Calculated properties

formula	symmetry	system	lab value	theory	remark	result
K1 N2 Nb1	#122	-	-	r2SCAN meta-GGA	-	ε_∞ (r2SCAN) 5.87
SrSnSe2	R-3m	-	-	r2SCAN meta-GGA	-	volume 29.5 Å^3/atom
CsHgBi	P4/nmm	-	-	r²SCAN+rVV10	-	computed energy gap 0.00 eV
Be1 H1 I1	#36	-	-	r²SCAN+rVV10	-	net magnetic moment μ 0.00 μB/atom
B20 RhGe	P213	-	RhGe (Pnma): volume = 15.01 Å³/atom (diffraction)	r2SCAN meta-GGA	-	volume 14.8 Å^3/atom
Cs1 Se1	#176	-	-	r2SCAN meta-GGA	-	volume 42.6 Å^3/atom
rubidium niobate	#160	start: r²SCAN	-	GW (G0W0 from r²SCAN)	-	computed energy gap 4.35 eV
Cs2 O3 P1	#12	-	-	r2SCAN meta-GGA	without LO-TO splitting	highest-frequency Γ mode without LO–TO splitting 1038 1/cm
MgZn(O2)2	P2/m	-	-	r2SCAN meta-GGA	-	E_form -1.36 eV per atom
F4 Hg2 Mo1 O2	#1	-	-	r²SCAN+rVV10	-	calculated density 7.11 g cm⁻³; decomposition energy (negative if stable) -15 meV/atom; energy of cohesion 3.85 eV per atom
Gd2 S5 Sn1	#55	-	-	r²SCAN+rVV10	-	computed direct band gap 0.44 eV
AuCu3-type lanthanum tristannide	-	-	volume = 27.17 Å³/atom (diffraction)	r²SCAN, at 300 K with vibrations	-	r2SCAN volume at 300 K including vibrational effects 28.18 Å^3/atom
Os2 Pr1 Si2	#139	-	-	PBEsol, Reuss's bound at 300 K	-	PBEsol Reuss bulk modulus K_R at 300 K 155 GPa
geikielite (MgTiO3)	R-3	temperature: 600	-	Boltzmann equation in PET-MAD, on a structure that the potential relaxed and DFT didn't	-	off-diagonal share of the lattice thermal conductivity at 600 K in an MLIP-based BTE calculation 16 %; proportion of heat-carrying phonon scattering due to 4-phonon interactions at 600 K (Peierls-Boltzmann equation, machine-learning force field) 7 %; phonon MFP at 50% of cumulative κ_L at 600 K from the Boltzmann transport equation with an MLIP 12.8 nm
As8 O13	#31	-	-	HSE06 hybrid DFT	-	computed energy gap 5.29 eV
SbOCl	Pnma	-	-	DD-r²SCANH with spin-orbit coupling	-	lowest direct band-to-band transition energy minus band gap in DD-r2SCANH 0.17 eV